DFT results

r2SCAN+rVV10 gives a neutral sulfur-on-tellurium antisite defect in SnMgSTe [R3m] (supercell of 28 atoms) a calculated max. energy gap near E_F of 0.426 eV and a calculated E_LUMO − E_HOMO of 0.426 eV.
HSE06@PBE predicts that a neutral arsenic-on-phosphorus antisite defect (site 2 of 2) in Ga3P2As [P3m1] (supercell of 24 atoms) has a calculated max. energy gap near E_F of 2.009 eV and a calculated E_LUMO − E_HOMO of 2.009 eV.
HSE06@PBE predicts that a tin-on-silicon substitution in 3C-carborundum [F-43m] (1-in-27 replacement) has a calculated max. energy gap near E_F of 2.217 eV and a calculated E_LUMO − E_HOMO of 2.217 eV. As measured, undoped SiC (3C, F-43m) has a band gap of 2.3 eV (indirect).
PBE0@PBE gives neutral interstitial hydrogen in Si3CO8 [C2] (supercell of 24 atoms) (remark: doubtful) a calculated max. energy gap near E_F of 4.248 eV.
LDA gives a neutral Ge vacancy (site 2 of 2) in ScGe2SbTe5 [P3m1] (36-atom cell) a calculated max. energy gap near E_F of 0.334 eV and a calculated E_LUMO − E_HOMO of 0.000 eV.
PBEsol predicts that a silicon-on-nitrogen substitution in ScGaN2 [R-3m] (1-in-14 replacement) has a calculated max. energy gap near E_F of 0.293 eV and a calculated E_LUMO − E_HOMO of 0.000 eV.
PBE predicts that CaH12O6I2 [P321] has a calculated max. energy gap near E_F of 3.423 eV and a calculated E_LUMO − E_HOMO of 3.423 eV.
HSE06@PBE predicts that a sulfur-on-oxygen substitution (3-fold site) in ferroelectric orthorhombic zirconium oxide (1-in-16 replacement) has a calculated max. energy gap near E_F of 4.575 eV and a calculated E_LUMO − E_HOMO of 4.575 eV. When ZrO2 (phase not stated) is measured, the band gap is 5.8 eV (gate oxide).
PBEsol0 predicts that tin(IV) nitride [P31c] has a calculated max. energy gap near E_F of 2.172 eV and a calculated E_LUMO − E_HOMO of 2.172 eV. Experimentally, Sn3N4 (γ, spinel, Fd-3m) has a band gap of 1.55 eV.
optB88-vdW gives the neutral nitrogen vacancy in aluminium nitride [F-43m] (supercell of 54 atoms) a calculated max. energy gap near E_F of 2.795 eV and a calculated E_LUMO − E_HOMO of 0.000 eV. Experiment gives undoped AlN (zincblende, F-43m) a band gap of 5.34 eV.
r2SCAN predicts that HfZr2TiO8 [I-4] has a calculated max. energy gap near E_F of 3.773 eV and a calculated E_LUMO − E_HOMO of 3.773 eV.
HSE06 predicts that KYS2 [R-3m] has a calculated max. energy gap near E_F of 3.381 eV and a calculated E_LUMO − E_HOMO of 3.381 eV. When KYS2 (R-3m) is measured, the band gap is 4.01 eV (doped, band edge in photoluminescence excitation).
HSE06@PBE predicts that magnesium gallium oxide [I41/amd] (remark: doubtful: differences from other cells or methods may come from unequal k-meshes, smearings or other settings) has a calculated max. energy gap near E_F of 4.705 eV and a calculated E_LUMO − E_HOMO of 4.705 eV.
HSE06 predicts that a neutral selenium self-interstitial in CdZn5Se5Te [Cm] (supercell of 36 atoms) has a calculated max. energy gap near E_F of 1.940 eV and a calculated E_LUMO − E_HOMO of 1.940 eV.
HSEsol gives a neutral Li vacancy (site 1 of 2) in Li2TaNbO6 [R3] (40-atom cell) a calculated max. energy gap near E_F of 4.348 eV, a calculated E_LUMO − E_HOMO of 0.000 eV, a total spin moment per cell of 1 μB and a largest single-site spin moment (m_max) of 0.180 μB.
PBEsol predicts that the neutral arsenic vacancy (site 2 of 2) in Al6SbAs5 [P31m] (supercell of 36 atoms) (remark: doubtful: the moment doesn't fit the electron count, so bands are partly filled on this k-mesh) has a calculated max. energy gap near E_F of 0.527 eV and a calculated E_LUMO − E_HOMO of 0.000 eV.
HSE06@PBE predicts that InGaS2 [R3m] has a calculated max. energy gap near E_F of 1.729 eV and a calculated E_LUMO − E_HOMO of 1.729 eV.
LDA predicts that Sb substituting for Si in diamond cubic Si [Fd-3m] (1.85% Sb) has a calculated max. energy gap near E_F of 0.478 eV and a calculated E_LUMO − E_HOMO of 0.000 eV. In experiments on undoped Si (cubic, Fd-3m), the band gap is 1.11 eV.
PBE gives the neutral cadmium vacancy in cadmium hafnate [R3c] (supercell of 70 atoms) (remark: doubtful: the moment doesn't fit the electron count, so bands are partly filled on this k-mesh) a calculated max. energy gap near E_F of 2.691 eV and a calculated E_LUMO − E_HOMO of 0.000 eV.
PBE0 gives Sr3P4 [Cc] a calculated max. energy gap near E_F of 2.271 eV and a calculated E_LUMO − E_HOMO of 2.271 eV.
PBEsol gives the neutral arsenic vacancy (site 4 of 4) in Al4PAs3 [Cm] (supercell of 32 atoms) (remark: doubtful) a calculated max. energy gap near E_F of 0.589 eV.
r2SCAN predicts that a sheet of SnGeSSe3 has a calculated max. energy gap near E_F of 0.539 eV and a calculated E_LUMO − E_HOMO of 0.539 eV.
HSE06@PBE predicts that an arsenic-on-sulfur substitution in HP3-silicon(IV) sulfide (25% As doping) has a calculated max. energy gap near E_F of 1.225 eV, a total spin moment per cell of 1 μB and a largest single-site spin moment (m_max) of 0.292 μB.
HSE06@PBE gives GaAlSbAs [R3m] a calculated max. energy gap near E_F of 0.989 eV and a calculated E_LUMO − E_HOMO of 0.989 eV.